{"formula": "U4Ir8Si8H", "sg": "Fmm2", "case": "no spin", "xc": "r²SCAN", "average volume per atom [A^3/atom]": 15.4}
{"formula": "L10 VPt", "xc": "r2SCAN+rVV10", "average volume per atom [A^3/atom]": 14.0, "expt.": "volume = 14.08 Å³/atom (diffraction)"}
{"formula": "Ca19CrS20", "sg": "Aem2, No. 39", "xc": "r²SCAN", "average volume per atom [A^3/atom]": 22.8}
{"formula": "AgPo2I", "sg": "P21/c", "xc": "r2SCAN+rVV10", "average volume per atom [A^3/atom]": 35.0}
{"formula": "BaOsO5", "sg": "P4, No. 75", "case": "non-spin-polarized", "xc": "r2SCAN+rVV10", "average volume per atom [A^3/atom]": 15.2}
{"formula": "KAs4O6Br", "sg": "P6/mmm, No. 191", "xc": "vdW-DF3-opt2", "average volume per atom [A^3/atom]": 17.9, "expt.": "volume = 17.86 Å³/atom (diffraction)"}
{"formula": "Ca2AsCl", "sg": "I41/amd", "xc": "r2SCAN+rVV10", "average volume per atom [A^3/atom]": 25.7}
{"formula": "CaSnAs2", "sg": "I4/mcm, No. 140", "xc": "r2SCAN+rVV10", "average volume per atom [A^3/atom]": 23.9}